Computed values

When InSi$_{5}$ (P4/mmm) is calculated with PBEsol, the lowest Γ-point phonon frequency excluding acoustic modes (imaginary reported as negative) is 42.58 cm^-1. When CdZn$_{4}$Se$_{4}$Te (R3m) is calculated with Stillinger-Weber (force field), the volume per atom is 24.8 Å³ per atom. When Li$_{2}$InGaO$_{4}$ (I-4) is calculated with HSE06+BSE, the n(589 nm) with excitonic effects is 1.980. We ran HSE06 on Zr$_{3}$ScAu$_{4}$ (I4mm) and found that its formation energy is -0.59 eV per atom. When Cs$_{2}$ScLuS$_{4}$ (P-3m1) is calculated with PBEsol, the formation energy is -1.82 eV per atom. When HgMg$_{3}$O$_{4}$ (P-4m2) is calculated with AM05, the volume per atom is 13.2 Å³ per atom. When Zr2PSeS (P2/m) is calculated with HSE06+D3(BJ), the bulk modulus is 64 GPa. We ran PET-OMat-S (machine-learned potential) on Sn$_{2}$Ge$_{3}$SSe$_{4}$ (R3m) (remark: without LO-TO splitting) and found that its maximum zone-center phonon frequency (no LO-TO splitting) is 239 cm^-1. We ran r²SCAN on monoclinic Ga2S3 (Cc) and found that its bulk modulus is 38 GPa. In experiments on it, the bulk modulus is 47 GPa (powder, high-pressure X-ray diffraction). When NaCl-type thallium monoiodide (using the TlAt cell parameters) is calculated with PBEsol, the theoretical lowest direct band-gap energy E$_{dir}$ is 1.920 eV. In the lab, unstrained TlI (Cmcm) shows a band gap of 2.8 eV. When BeCu2Cl4 (I-42m) is calculated with BEEF-vdW, the hole effective mass m$_{h}$* harmonically averaged over directions is 2.717 m0. We ran rVV10 on nickel disulphide (P-3m1) and found that its density of electronic states g(E) within roughly 0.2 eV on either side of the Fermi level is 0.458 states/eV per atom and its mean Fermi speed is 3.798 10⁵ m/s.